Simulation summary

| Compound | Symmetry | Functional | Calculated Eg [eV] | experiment |
|---|---|---|---|---|
| CoS2 | Pa-3 | r2SCANh | 0.00 | band gap = 0 eV (a metal, no gap) |